Computed values

At the hybrid DFT (HSE06) level, Li₃As (lithium arsenide) [P6/mmm, #191] shows a calculated minimum direct energy gap of 1.881 eV.
At the DFT-PBEsol level, NaScTe2 [I4/mcm] shows a calculated minimum direct energy gap of 0.775 eV.
According to DFT-PBE, SiO₂ (silica) [Cc, #9] (uniaxially strained by +3% along [010]) has a calculated minimum direct energy gap of 5.466 eV. In experiments on unstrained SiO2 (P42/mnm), the optical gap is 8.75 eV (single crystal, 290 K, optical absorption threshold).
At the DFT-PBE level, a freestanding sheet of In₃Ga₅Se₈ (both in-plane lattice constants changed by +2%) shows a calculated minimum direct energy gap of 1.612 eV.
According to WC, YBiAl₂O₆ [I4̄2m, #121] has a calculated minimum direct energy gap of 2.587 eV.
At the HSE06@PBE level, RbZn₂BO₃H₂ [R32, #155] shows a calculated minimum direct energy gap of 5.855 eV.
At the hybrid DFT (HSE06) level, Ge2Si3 [Imm2] shows a calculated minimum direct energy gap of 0.960 eV.
At the HSE06@PBE level, a sheet of PbBr2 shows a calculated minimum direct energy gap of 4.021 eV.
At the DFT-PBE level, TiPtS₄ [P2/m, #10] (P = 1.5 GPa) (remark: doubtful: the gap is so narrow that the bands may be crossed or inverted) shows a calculated minimum direct energy gap of 0.157 eV.
According to DFT-PBE, SnSi₂ [I4̄m2, #119] has a calculated minimum direct energy gap of 0.335 eV.
According to rVV10, Ge₃Si₇ [Imm2, #44] (ε_biax = +1.5% in the (001) plane) has a calculated minimum direct energy gap of 0.756 eV.
At the HSE06@PBE level, B₃NP₂ [Imm2, #44] (ε_biax = +1% in the (100) plane) shows a calculated minimum direct energy gap of 1.808 eV.
At the hybrid DFT (HSE06) level, CsCu₂Cl₃ [Cmcm, #63] shows a calculated minimum direct energy gap of 3.787 eV. Experimentally, CsCu2Cl3 (Cmcm) has an optical gap of 4.33 eV (film, 90 K, optical absorption).
According to DFT-PBE, AgSrLaTeO6 [F-43m] (on the lattice of AgBaLaTeO6) (remark: doubtful: the gap is so narrow that the bands may be crossed or inverted) has a calculated minimum direct energy gap of 0.108 eV.
According to DFT (LDA), GeSiO₄ [I4̄, #82] has a calculated minimum direct energy gap of 4.529 eV.
At the DFT (r2SCAN) level, Si₂GeN₄ [P2₁/m, #11] (shear strain of +2.4% between the [100] and [010] directions) shows a calculated minimum direct energy gap of 4.349 eV.
At the hybrid DFT (HSE06) level, a freestanding sheet of CdI₂ (cadmium iodide) shows a calculated minimum direct energy gap of 3.667 eV.
At the hybrid DFT (HSE06) level, InGaAl2S6 [Cm] shows a calculated minimum direct energy gap of 2.150 eV.
At the hybrid DFT (HSE06) level, MgCr₂O₄ (magnesium chromite) [I4₁/amd, #141] shows a calculated minimum direct energy gap of 4.459 eV and a largest on-site spin moment of 2.861 μ_B. As measured, it has an ordered moment of 2.08 μB (for Cr, neutron diffraction). As measured, MgCr2O4 (Fd-3m) has a band gap of 2.98 eV (nanostructure).
At the HSE06@PBE level, TeSe5 [C2] shows a calculated minimum direct energy gap of 0.820 eV.
According to GLLB-SC, a freestanding sheet of MgZnAsCl (both in-plane lattice constants changed by +0.5%) has a calculated minimum direct energy gap of 2.239 eV.
According to PBE0, Al₄PSbAs₂ [I4̄, #82] (ε_biax = +0.8% in the (001) plane) has a calculated minimum direct energy gap of 2.412 eV.
At the DFT-PBE level, zinc-blende GaAs [F-43m] (-1.5% biaxial strain in the (001) plane) shows a calculated minimum direct energy gap of 0.223 eV. In the lab, unstrained GaAs (F-43m) shows a band gap of 1.4 eV (300 K).
At the WC level, LaCuOS (lanthanum copper oxysulfide) [P4/nmm, #129] shows a calculated minimum direct energy gap of 1.568 eV. In the lab, it shows a band gap of 3.1 eV (ZrCuSiAs type).